Calculated properties

With r2SCAN0, we obtain for Pb₂TiSnO₆ (Pmm2) (under biaxial strain of +0.5% in the (010) plane) a calculated Eg of 4.14 eV.

With GFN1-xTB (tight binding), we obtain for 4H-SiC (P63mc) (started as P63mc (form 1)) a relative total energy (R3m phase taken as zero) of 9.05 meV/atom.

Calculations on Cu with CHGNet 0.3.0 (machine-learned potential) yield an incompressibility of 171 GPa. When Cu (Fm-3m) is measured, the bulk modulus is 140 GPa (293 K, soft).

Calculations on NiCrO₄ (Cmcm) with DFT-PBE (remark: doubtful) yield a volume per atom of 11.7 Å3/atom. In experiments on NiCrO4 (Cmcm), the volume is 11.51 Å³/atom (diffraction).

With r2SCAN+rVV10, we obtain for HfAg₃ (Pm3̄m) a C44 of 45.80 GPa, a Poisson's ratio (Voigt–Reuss–Hill average) of 0.396, a longitudinal wave velocity of the polycrystalline aggregate of 3.727 km s⁻¹, a shear sound speed (polycrystalline) of 1.549 km s⁻¹ and a Debye temperature from elastic constants of 198.0 K.

Calculations on Fe₂Pt₃CoNi₂ (Pmm2) with DFT-PBEsol yield a ρ of 14.42 g/cm3, a mean nearest-neighbour distance of 2.565 Å, an a-axis lattice constant of 3.678 Å, a b lattice parameter of 3.700 Å, a c of 7.387 Å and a mean bond length between the Co site and its 12 nearest neighbours of 2.605 Å.

Calculations on hcp Hf (P63/mmc) (at 4.5 GPa) with DFT-r2SCAN yield a volume per atom of 21.6 Å3/atom. Experiment gives Hf (P63/mmc) at ambient pressure a volume of 22.35 Å³/atom (diffraction).

With r2SCAN+rVV10, we obtain for YAl₂N₃ (P3̄m1) a ΔHf of -1.42 eV atom⁻¹.

Calculations on ZnGeN2 (R3m) with PBE+D3 (remark: without LO-TO splitting) yield a top zone-centre optical mode of 735 cm-1. Measurements on ZnGeN2 (Pna21) find a highest zone-centre phonon of 785.9 cm⁻¹ (single crystal, polarized micro-Raman).

Calculations on Pb₂HfTiO₆ (P4/mmm) with DFT-PBE (remark: doubtful) yield an average electron effective mass of 0.76 m_e.

Calculations on KLaTe₂ (R3̄m) with DFT-PBE yield a ΔHf of -1.50 eV atom⁻¹.

Calculations on PbTiCl₆ (R3) with PET-OMat-S+D3(BJ) (machine-learned potential) yield a ΔHf of -1.68 eV atom⁻¹.

Calculations on hexagonal BN (under uniaxial strain of -2% in the [112̄0] direction) with rev-vdW-DF2 yield an a-axis lattice constant of 2.509 Å, a c of 6.558 Å, a ρ of 2.335 g/cm3, a mean nearest-neighbour distance of 1.435 Å, a shortest center-to-vertex distance in the B coordination polyhedron of 1.435 Å and a longest B–X distance (X = first-shell neighbor) of 1.449 Å. In the lab, unstrained BN (hexagonal (h-BN), P63/mmc) shows a = 2.5, c = 6.66 Å. In the lab, unstrained BN (layered, graphite-like, P63/mmc) shows a density of 2.25 g/cm³.

With DFT-PBE, we obtain for MnCoPd₂ (Pmmm) (under uniaxial strain of +1% in the [001] direction) an a-axis lattice constant of 2.771 Å, a b lattice parameter of 3.708 Å, a c of 5.517 Å, a ρ of 9.571 g/cm3, a mean nearest-neighbour distance of 2.686 Å and a shortest center-to-vertex distance in the Mn coordination polyhedron of 2.712 Å.

With DFT-r2SCAN, we obtain for a free-standing 2D crystal of WSeTe (uniaxial Δa/a0 = +1% at fixed transverse dimensions, with a the shortest lattice vector) a CBM depth below vacuum of 3.70 eV.

With r2SCAN+D3(BJ), we obtain for hexagonal close-packed La (under uniaxial strain of -2.4% in the [112̄0] direction) a volume per atom of 36.2 Å3/atom. When unstrained La (Fm-3m) is measured, the volume is 37.13 Å³/atom (diffraction).

Calculations on Ru₃Al₄ (Cm) (cell parameters taken from Co₃Al₄) with DFT-PBEsol yield a mean nearest-neighbour distance of 2.424 Å and an average first-shell bond length around the Ru site of 2.594 Å.

With HSE06@PBE, we obtain for BaSr2P2O8 (R-3m) (+4.5% biaxial strain in the (0001) plane) a calculated direct gap Eg,dir of 6.742 eV.

Calculations on BaAl₂HfO₆ (P4/mmm) with LAK yield a hole effective mass (harmonic mean over directions) of 2.224 m_e.

With DFT-HSE06, we obtain for SnGeSi₆ (Pm) (uniaxial strain ∥ [010]: +1.5%, transverse dimensions constant) (remark: doubtful: the step to a band edge, which was taken from another method's bands, may not hold here) a calculated direct gap Eg,dir of 0.967 eV.

With DFT-PBEsol, we obtain for LuScSi₂O₇ (C2) (under biaxial strain of +2.4% in the (100) plane) a longest Sc–X distance (X = first-shell neighbor) of 2.148 Å and a strain component in the direction normal to (100) of -2.032 %.

Calculations on Ba₂FeNbO₆ (Fm3̄m) with DFT-r2SCAN yield a ρ of 6.453 g/cm3, a mean nearest-neighbour distance of 2.181 Å, an a-axis lattice constant of 8.116 Å and a shortest Fe–X distance (X any atom) of 2.057 Å.

Calculations on BaCaFeH₆ (F4̄3m) with DFT-HSE06 yield a calculated direct gap Eg,dir of 3.265 eV.

Calculations on TaGe (P6₃/mmc) (relaxed at 4 GPa from wurtzite) with DFT-r2SCAN (remark: doubtful: it includes the strain energy of another functional's geometry) yield a ΔH relative to the zinc blende (B3) phase of -717.5 meV/atom.

Calculations on hcp Rh (P6₃/mmc) (under uniaxial strain of +0.8% in the [112̄0] direction) with MEAM (force field) yield a lowest optical-branch frequency at the BZ center (negative for an imaginary mode) of 171.4 cm-1.

Calculations on WGeSi (I4mm) (under biaxial strain of -1.5% in the (001) plane) with DFT-PBE yield a volume per atom of 14.2 Å3/atom.

With DFT-PBEsol, we obtain for MnRuAs (P6̄2m) (pressurized to 6 GPa) a density of states within about 0.2 eV of the Fermi energy of 0.561 states/eV per atom, a spin polarization ratio near the Fermi energy of -24.13 % and a maximum spin magnetic moment on a single atom of 3.457 μ_B.

Calculations on V6W6Fe (R-3m) with DFT-PBE yield an a-axis lattice constant of 4.916 Å and a c of 26.99 Å.

Calculations on BiInO₃ (C2/m) with DFT-PBEsol yield a ρ of 8.341 g/cm3, a mean nearest-neighbour distance of 2.170 Å, an a-axis lattice constant of 13.39 Å, a b lattice parameter of 3.388 Å, a c of 7.071 Å and a conventional unit-cell parameter β of 112.6 degrees.

With r2SCAN+rVV10, we obtain for chrysoberyl (BeAl₂O₄) a calculated direct gap Eg,dir of 6.954 eV. In the lab, it shows a band gap of 9.0 eV (single crystal, 300 K, estimate from VUV reflection and luminescence excitation spectra).

With PBE+U, we obtain for Ni₃ZnMn₄O₁₂ (R3̄) a volume per atom of 9.7 Å3/atom.

With DFT-PBEsol, we obtain for TiWCN (P3m1) (under uniaxial strain of -3% in the [0001] direction) a density of states within about 0.2 eV of the Fermi energy of 0.526 states/eV per atom, an average electron speed at the Fermi level of 2.438 10⁵ m/s, a maximum spin magnetic moment on a single atom of 0.000 μ_B, an E_strain of 22.48 meV/atom and a uniaxial stress σ (positive in tension) of -24.51 GPa.